Simulation summary

With PBE+D3(BJ), we obtain for LaOBiS2 (P4/nmm) (+1.5% uniaxial strain along [110], other dimensions held) (remark: without LO-TO splitting) a highest-frequency Γ mode without LO–TO splitting of 485 cm⁻¹.
With DFT-PBEsol, we obtain for TaVN2 (Pmm2, #25) (remark: without LO-TO splitting) a highest-frequency Γ mode without LO–TO splitting of 647 cm⁻¹.
Calculations on Al3SbAs2 (P3m1, #156) with DFT-PBEsol (remark: without LO-TO splitting) yield a highest-frequency Γ mode without LO–TO splitting of 368 cm⁻¹.
Calculations on In3B2PSb4 (R3m, #160) with MACE-MPA-0 (machine-learned potential) (remark: without LO-TO splitting) yield a highest-frequency Γ mode without LO–TO splitting of 523 cm⁻¹.
With DFT-PBE, we obtain for MgO (Fm-3m) (remark: without LO-TO splitting) a highest-frequency Γ mode without LO–TO splitting of 373 cm⁻¹. When it is measured, the highest zone-centre phonon is 401 cm⁻¹ (rocksalt, powder, IR absorption).
Calculations on Sr2NCl (R-3m, #166) (-1.5% biaxial strain in the (0001) plane) with PET-MAD-S 1.6 (machine-learned potential) (remark: without LO-TO splitting) yield a highest-frequency Γ mode without LO–TO splitting of 404 cm⁻¹.
Calculations on GeSi2 (Imma) (at 4.5 GPa) with Tersoff (force field) (remark: without LO-TO splitting) yield a highest-frequency Γ mode without LO–TO splitting of 565 cm⁻¹.
With PET-OMat-S (machine-learned potential), we obtain for Cr2Te3 (R-3, #148) (remark: without LO-TO splitting) a highest-frequency Γ mode without LO–TO splitting of 221 cm⁻¹.
Calculations on LaMnCuIr2As12 (P-1, #2) with SevenNet-0 (machine-learned potential) (remark: without LO-TO splitting) yield a highest-frequency Γ mode without LO–TO splitting of 242 cm⁻¹.
With SevenNet-l3i5 (machine-learned potential), we obtain for InGaAl2O6 (R3, #146) (remark: without LO-TO splitting) a highest-frequency Γ mode without LO–TO splitting of 677 cm⁻¹.
With DFT (LDA), we obtain for Pd2Si (Fm-3m) (remark: without LO-TO splitting) a highest-frequency Γ mode without LO–TO splitting of 335 cm⁻¹.
Calculations on CdZn3SeTe3 (P3m1, #156) (at 4.5 GPa) with MACE-MPA-0 (machine-learned potential) (remark: without LO-TO splitting) yield a highest-frequency Γ mode without LO–TO splitting of 204 cm⁻¹.